Calculated properties

C6H8N10O10 (P-1), -0.8% biaxial strain in the (010) plane | PBEsol+D3(BJ) | calculated smallest direct gap: 2.489 eV
C6H8B2Te4 (P-1, #2), at p = 0.5 GPa | rVV10 | calculated smallest direct gap: 1.213 eV
stillwellite-type SrBPO5 (P3_221, #154) | DFT (PBEsol) | calculated smallest direct gap: 5.363 eV
Hg2 S5 Se1 Zn4 (P3m1, #156) | DFT (PBEsol) (remark: doubtful: the gap is so narrow that the bands may be crossed or inverted) | calculated smallest direct gap: 0.124 eV
Br1 O1 Tl1 (Pmmn, #59) | GW (G₀W₀@PBEsol) | calculated smallest direct gap: 1.606 eV
B-Ta2O5 (C2/c, #15), under uniaxial strain of +1.5% in the [100] direction | DFT-LDA | calculated smallest direct gap: 3.143 eV; vs measured: unstrained Ta2O5 (Amm2): band gap = 4.0 eV (powder, diffuse reflectance)
S1 Zn1 (P6_3mc, #186), +3% biaxial strain parallel to (0001) | HSE06@PBE | calculated smallest direct gap: 2.925 eV; vs measured: unstrained S1 Zn1 (zinc blende, F-43m): band gap = 3.68 eV (direct, bulk)
In2 O6 Pb1 Sn1 (R-3, #148), at p = 1.5 GPa | HSE06 hybrid DFT | calculated smallest direct gap: 3.125 eV
α-SrSiO3 (C2/c, #15), under biaxial strain of -1.5% in the (010) plane, other dimensions fixed | PBE0 | calculated smallest direct gap: 7.328 eV
Au1 Ge1 In1 Se4 (I-4, #82), at the lattice parameters of AgInGeSe4 | GAM | calculated smallest direct gap: 0.528 eV
F6 Ta1 Tl1 (R-3, #148) | HSE06 hybrid DFT (remark: doubtful: it relaxed to a cell whose proportions differ from the given one's by over 8%) | calculated smallest direct gap: 6.449 eV | direction-averaged hole mass m_h (harmonic mean): 1.156 m_e
Cs3 O4 V1 (Imm2, #44) | HSE06 hybrid DFT | calculated smallest direct gap: 4.985 eV
MoO3-II (P2_1/m, #11) | r2SCAN meta-GGA | calculated smallest direct gap: 3.139 eV; vs measured: MoO3 (orthorhombic alpha-MoO3, Pnma): smallest direct gap = 3.2 eV (nanostructure, diffuse reflectance spectroscopy)
Al1 Cl6 Cs2 Tl1 (Fm-3m, #225), +0.75% biaxial strain parallel to (111) | DD-PBE0 | calculated smallest direct gap: 6.452 eV
C22H16N2 (P2_1/c, #14), at p = 1 GPa | HSE06+D3 | calculated smallest direct gap: 2.869 eV
stannite Cu2HgGeS4 (I-42m), -1% biaxial strain in the (100) plane | HSE06 hybrid DFT | calculated smallest direct gap: 1.155 eV | total energy per atom referenced to zero strain: 1.025 meV/atom | ⟨σ_∥⟩ (tension positive): -0.809 GPa; vs measured: unstrained Cu2HgGeS4 (high-temperature orthorhombic, Pmn21): band gap = 1.6 eV